Calculated properties

crystal, symmetry, system, theory, remark, atomic volume [Å^3/atom], measured
vanadium digermanide (VGe2), I4/mmm, -, PBEsol, -, 14.3, -
Rh4CoNiAl6, C2/m, -, PBEsol, -, 12.7, -
Mg3Cd5S8, R3m, -, MACE-MPA-0 (machine-learned potential), -, 25.1, -
GdY3Ti4O12, Pm, -, SevenNet-0 (machine-learned potential), not the ground state, 11.8, -
LaNi2TaO6, R3, -, HSE06, -, 11.8, -
In3GaAs2Sb2, Fmm2, -1.5% biaxial strain in the (001) plane, PET-MAD-S 1.6 (machine-learned potential), -, 29.6, -
Ni4Rh, I4/m, -, PBEsol, -, 11.1, -
Ga2Al4P5As, P3m1, -3% biaxial strain in the (0001) plane, HSE06, -, 19.9, -
Mg2CrTaN4, P2/m, "ε_[100] = +1.5%, uniaxial", PBEsol, -, 9.9, -
FePd3, P4/mmm, -, PBEsol, -, 14.0, -
Y4HfZr3O14, R-3m, -, r2SCAN, -, 13.1, -
Pb4SnSe2Te3, Imm2, (010) in-plane biaxial strain of +4.5%, r2SCAN, -, 35.0, -
NaNbO3, Pm-3m, -, PBEsol+U, -, 12.2, volume 12.24 Å³/atom (diffraction)
triclinic disilver dimolybdate, -, -, SevenNet-0 (machine-learned potential), -, 14.8, volume 13.37 Å³/atom (diffraction)
GeIn2S4, I-4m2, -, PET-OMAD-S (machine-learned potential), -, 21.1, -
CuAgCrO4, I-4, -, r2SCAN, -, 14.9, -